{"compound": "MgNi2Ti2O8", "space_group": "No. 64", "method": "r2SCAN", "largest single-site spin moment (m_max) [μB]": 1.030}
{"compound": "SrMn2BiO6", "space_group": "I4mm", "method": "HSE06", "largest single-site spin moment (m_max) [μB]": 3.479}
{"compound": "CoClBr", "system": "2D form", "method": "r2SCAN", "largest single-site spin moment (m_max) [μB]": 2.581}
{"compound": "KNaNiF4", "space_group": "No. 107", "system": "uniaxial strain ∥ [110]: +2%", "method": "rev-vdW-DF2+U", "largest single-site spin moment (m_max) [μB]": 1.844}
{"compound": "LaFeLu2O6", "space_group": "No. 38", "method": "SCAN", "largest single-site spin moment (m_max) [μB]": 4.030}
{"compound": "ReNi2Si", "space_group": "No. 225", "method": "PBEsol", "remark": "doubtful", "largest single-site spin moment (m_max) [μB]": 0.203}
{"compound": "chromium thiophosphate", "space_group": "No. 12", "observed": "ordered moment 2.8 μB (for Cr, 3 K, neutron powder diffraction)", "method": "rVV10", "largest single-site spin moment (m_max) [μB]": 2.593}
{"compound": "YFe3Ga4O12", "space_group": "No. 5", "method": "PBE+U", "largest single-site spin moment (m_max) [μB]": 4.330}
{"compound": "Rb2KFe2F7", "space_group": "No. 139", "method": "PBE+U", "largest single-site spin moment (m_max) [μB]": 3.770}
{"compound": "VNbMo2O10", "space_group": "P4mm", "method": "LAK", "largest single-site spin moment (m_max) [μB]": 0.852}
{"compound": "Cr3Ru3AsP2", "space_group": "Amm2", "method": "PBE", "largest single-site spin moment (m_max) [μB]": 2.670}
{"compound": "Bi2CoAlO6", "space_group": "No. 25", "system": "biaxially strained by -2.4% in the (001) plane", "method": "LDA+U", "remark": "not the ground state", "largest single-site spin moment (m_max) [μB]": 2.973}
{"compound": "Ca3MnO4F", "space_group": "No. 9", "method": "r2SCAN", "largest single-site spin moment (m_max) [μB]": 3.570}
{"compound": "cadmium chromium sulfide thiospinel", "system": "biaxially strained by +2.25% in the (001) plane", "observed": "unstrained CdCr2S4 (normal cubic spinel, Fd-3m): ordered moment 3 μB (single crystal, for Cr, 2 K, SQUID magnetometry)", "method": "PBE", "largest single-site spin moment (m_max) [μB]": 2.730, "strain energy [meV atom⁻¹]": 5.834, "direction-averaged in-plane stress σip (positive for tension) [GPa]": 2.111}
{"compound": "Ba2Sc2NiO6", "space_group": "No. 107", "method": "PBE+U", "largest single-site spin moment (m_max) [μB]": 1.790}
{"compound": "manganese sulfide", "space_group": "No. 194", "observed": "MnS (α, Fm-3m): ordered moment 5 μB (for Mn, low temperature, neutron diffraction)", "method": "PW91", "largest single-site spin moment (m_max) [μB]": 2.847}